DFT results

Calculations on γ-titanium aluminide (P4/mmm) with PET-OMAD-S (machine-learned potential) (remark: without LO-TO splitting) yield a highest phonon wavenumber at q = 0 (without LO–TO splitting) of 304 1/cm.

Calculations on Cd2RuZr3 (P4/mmm) with PET-OMat-S (machine-learned potential) (remark: without LO-TO splitting) yield a highest phonon wavenumber at q = 0 (without LO–TO splitting) of 215 1/cm.

Calculations on AlO4ScZn (R3m) with rigid-ion Morse (force field) (remark: without LO-TO splitting) yield a highest phonon wavenumber at q = 0 (without LO–TO splitting) of 795 1/cm.

Calculations on BCaCu2Zn2 (P4/mmm) with HSE06 (remark: without LO-TO splitting) yield a highest phonon wavenumber at q = 0 (without LO–TO splitting) of 534 1/cm.

With PET-MAD-S 1.6 (machine-learned potential), we obtain for AsGa5N2PSb (Cm) (remark: without LO-TO splitting) a highest phonon wavenumber at q = 0 (without LO–TO splitting) of 549 1/cm.

Calculations on PtSiSn2Sr (I4mm) with PET-OMat-S (machine-learned potential) (remark: without LO-TO splitting) yield a highest phonon wavenumber at q = 0 (without LO–TO splitting) of 354 1/cm.

With PBE0-1/3, we obtain for O6SnSrW (P312) (remark: without LO-TO splitting) a highest phonon wavenumber at q = 0 (without LO–TO splitting) of 821 1/cm.

Calculations on As7P5Ru3 (P1) ([010] axis strained uniaxially by +3%) with r2SCAN (remark: without LO-TO splitting) yield a highest phonon wavenumber at q = 0 (without LO–TO splitting) of 419 1/cm.

Calculations on stannite copper cadmium tin sulfide (I-42m) ([001] axis strained by +2.4%, remaining dimensions unchanged) with r2SCAN (remark: without LO-TO splitting) yield a highest phonon wavenumber at q = 0 (without LO–TO splitting) of 334 1/cm.

With PBEsol, we obtain for sodium zinc arsenate (I-4) (remark: without LO-TO splitting) a highest phonon wavenumber at q = 0 (without LO–TO splitting) of 806 1/cm.

With HISS, we obtain for BaLaNi2Bi2 (P-3m1) (remark: without LO-TO splitting) a highest phonon wavenumber at q = 0 (without LO–TO splitting) of 172 1/cm.

With PBEsol, we obtain for BeCdSe2 (Pmn21) (remark: without LO-TO splitting) a highest phonon wavenumber at q = 0 (without LO–TO splitting) of 518 1/cm.

With PET-MAD-S 1.6+D3(BJ) (machine-learned potential), we obtain for PtS6SnTi (R3) (under 4 GPa) (remark: without LO-TO splitting) a highest phonon wavenumber at q = 0 (without LO–TO splitting) of 358 1/cm.

With r2SCAN, we obtain for zinc tin arsenide (R3m) (remark: without LO-TO splitting) a highest phonon wavenumber at q = 0 (without LO–TO splitting) of 243 1/cm.

Calculations on chalcopyrite copper gallium sulfide ((001) plane strained biaxially by +0.75%) with PET-MAD-S 1.6 (machine-learned potential) (remark: without LO-TO splitting) yield a highest phonon wavenumber at q = 0 (without LO–TO splitting) of 344 1/cm. Experiment gives unstrained CuGaS2 (chalcopyrite, I-42d) a highest zone-centre phonon of 372 cm⁻¹ (Raman spectroscopy).

With N12, we obtain for barium antimonate (Pbam) (remark: without LO-TO splitting) a highest phonon wavenumber at q = 0 (without LO–TO splitting) of 758 1/cm.

With PBEsol, we obtain for CuAl2 (Immm) (remark: without LO-TO splitting) a highest phonon wavenumber at q = 0 (without LO–TO splitting) of 335 1/cm.

Calculations on AsF4K (C2) (biaxially strained by +1.5% in the (001) plane, cell otherwise fixed) with PBEsol (remark: without LO-TO splitting) yield a highest phonon wavenumber at q = 0 (without LO–TO splitting) of 591 1/cm.

With PBEsol, we obtain for F6PbPt (R-3) (lattice fixed to that of PdPbF6) (remark: without LO-TO splitting) a highest phonon wavenumber at q = 0 (without LO–TO splitting) of 581 1/cm.

With r2SCAN, we obtain for Al2BGaN4 (I-4) (remark: without LO-TO splitting) a highest phonon wavenumber at q = 0 (without LO–TO splitting) of 810 1/cm.

Calculations on cadmium silicon phosphide chalcopyrite ([100] axis strained uniaxially by +0.5%) with PBEsol (remark: without LO-TO splitting) yield a highest phonon wavenumber at q = 0 (without LO–TO splitting) of 475 1/cm.

With r2SCAN, we obtain for LaNaSr2Te4 (P2/m) (remark: without LO-TO splitting) a highest phonon wavenumber at q = 0 (without LO–TO splitting) of 157 1/cm.

With HSE06, we obtain for N2SeZr2 (P63/mmc) (biaxially strained by +1% in the (0001) plane, cell otherwise fixed) (remark: without LO-TO splitting) a highest phonon wavenumber at q = 0 (without LO–TO splitting) of 669 1/cm.

With HISS, we obtain for cobalt monoboride (Pnma) (remark: without LO-TO splitting) a highest phonon wavenumber at q = 0 (without LO–TO splitting) of 743 1/cm.

Calculations on Al3In2PdY3 (P-62m) with SevenNet-l3i5 (machine-learned potential) (remark: without LO-TO splitting) yield a highest phonon wavenumber at q = 0 (without LO–TO splitting) of 277 1/cm.

Calculations on Cd4Mg2S3Se3 (Cm) with PBEsol (remark: without LO-TO splitting) yield a highest phonon wavenumber at q = 0 (without LO–TO splitting) of 286 1/cm.

With PBEsol, we obtain for AlGa4In2P7 (Imm2) ([100] axis strained uniaxially by +2%) (remark: without LO-TO splitting) a highest phonon wavenumber at q = 0 (without LO–TO splitting) of 435 1/cm.

With r2SCAN, we obtain for AlCoIrTi (F-43m) (under 12 GPa) (remark: without LO-TO splitting) a highest phonon wavenumber at q = 0 (without LO–TO splitting) of 359 1/cm.

With PBEsol, we obtain for SrAuP (P63/mmc) (remark: without LO-TO splitting) a highest phonon wavenumber at q = 0 (without LO–TO splitting) of 230 1/cm.

With PBEsol, we obtain for CdHg3Te6Zn2 (P3m1) (remark: without LO-TO splitting) a highest phonon wavenumber at q = 0 (without LO–TO splitting) of 182 1/cm.

Calculations on rock-salt indium arsenide with HSE06 (remark: without LO-TO splitting) yield a highest phonon wavenumber at q = 0 (without LO–TO splitting) of 112 1/cm. In the lab, InAs (F-43m) shows a highest zone-centre phonon of 221.8 cm⁻¹ (polycrystal, 295 K, micro-Raman).

With HSE06, we obtain for AuRu2Y3 (P4/mmm) (remark: without LO-TO splitting) a highest phonon wavenumber at q = 0 (without LO–TO splitting) of 218 1/cm.